Crystal & Symmetry & Case & Method & Remark & Result & measured \\
\hline
Y3Sb2S(10-10) & No. 164 & film 7.2 angstroms in thickness & HSE03 & - & WF 3.27 eV & - \\
Ag3Au3In2 & No. 5 & - & TM & doubtful: it includes the strain energy of another functional's geometry & energy relative to the composition-weighted average of Ag3In and Au3In in their I4/mmm forms -31.46 meV/atom & - \\
Ba2As & Pnma & neutral Ba vacancy (10-fold site), 24-atom cell & LDA & - & D(E) averaged from about 0.4 eV below to about 0.4 eV above EF 0.814 states/eV per atom & - \\
MgInBi(110) & No. 216 & film 12.4 angstroms in thickness & HSEsol & doubtful: it includes the strain energy of another functional's geometry & specific surface energy 0.57 J/m^2 & - \\
HgSb2(110) & No. 141 & film 4.1 angstroms in thickness & HSE12s & doubtful: it includes the strain energy of another functional's geometry & specific surface energy 0.02 J/m^2 & - \\
InAlCl6 & C2 & - & r2SCAN+D3(BJ) & - & electron band mass 0.90 m0 & - \\
Pb4STe2Se & No. 139 & - & r2SCAN & - & electron band mass 0.17 m0 & - \\
Fe2Pd2Ni5 & No. 12 & - & PBEsol & - & theoretical Eg 0.00 eV & - \\
TiMoTe4 & P-3m1 & Bi substituting for Te (site 1 of 4), 1 in 24 & vdW-DF2 & doubtful: it includes the strain energy of another functional's geometry & energy of substitution 1.67 eV & - \\
Mn3Ru2CoAs3(010) & No. 38 & film 5.5 angstroms in thickness & PBEsol & - & WF 4.33 eV & - \\
K2IrO4 & No. 12 & neutral Ir vacancy defect (Vac_Ir), 28-atom simulation cell & r2SCAN+D3(BJ)-ATM & - & D(E) averaged from about 0.4 eV below to about 0.4 eV above EF 0.353 states/eV per atom; spin polarization P close to the Fermi level 62.67 %; net spin magnetic moment per cell 0.982 μ_B & - \\
TiNb2Mo4Al & No. 12 & - & PBEsol & doubtful: the average over energy may be far from the value at the Fermi level itself, and can even change the other way & D(E) averaged from about 0.4 eV below to about 0.4 eV above EF 0.952 states/eV per atom & - \\
Pt8Ge & I4/mmm & (100) surface, 12.4 Å film & r2SCAN+SOC & - & theoretical Eg 0.00 eV & - \\
Zr3MoRh2 & P-3m1 & Pd substituting for Rh (site 1 of 3), 1 in 12 & HSE12s & - & D(E) averaged from about 0.4 eV below to about 0.4 eV above EF 0.440 states/eV per atom & - \\
Sc3CuZn3Si2 & No. 157 & - & HSE06 & - & D(E) averaged from about 0.4 eV below to about 0.4 eV above EF 0.225 states/eV per atom & - \\
MgScPd4Ga2(10-10) & No. 166 & film 6.4 angstroms in thickness & PBEsol & - & theoretical Eg 0.00 eV & - \\
Mg3Nb6O11 & No. 164 & P dopant on an O site (P_O) (next to 1 Mg and 3 Nb), 1 out of 22 & HSE06 & - & energy of substitution 5.63 eV & - \\
CuTa2O6 & P-1 & Hf substituting for Ta, 1 in 8 & HSE06 & not the ground state; doubtful & theoretical largest energy gap near the Fermi level 2.082 eV & undoped CuTa2O6 (phase not stated): band gap = 2.4 eV (approximate) \\
TaNbPd & No. 129 & - & r2SCAN & - & formation enthalpy -0.27 eV atom⁻¹ & - \\
Ca2Pt3PdSi4 & No. 21 & neutral Pt self-interstitial (Pt_i), 30-atom simulation cell & r2SCAN & - & maximum host-atom displacement 2.385 Å & - \\
Hf2RhNiCu2Al2 & P-4m2 & neutral Hf-on-Ni antisite, 32-atom cell & HSE06 & - & D(E) averaged from about 0.4 eV below to about 0.4 eV above EF 0.468 states/eV per atom & - \\
Sc2S3 (scandium(III) sulfide) & No. 15 & Te dopant on a S site (Te_S) (site 1 of 2), 1 out of 30 & HSE06 & - & unit cell dimension a 6.554 Å; lattice parameter b 10.99 Å; unit-cell parameter c 6.393 Å; mean dopant-site bond length (CN = 4) 2.785 Å; relative change in volume per atom 1.756 % & - \\
Zr5Ir3 & No. 193 & Au dopant on an Ir site (Au_Ir), doped with 16.7% gold & vdW-DF-cx & - & D(E) averaged from about 0.4 eV below to about 0.4 eV above EF 0.948 states/eV per atom & - \\
triclinic copper tungstate & - & - & r2SCAN & not the ground state & cell volume per atom 11.1 Å³ per atom & volume = 11.02 Å³/atom (diffraction) \\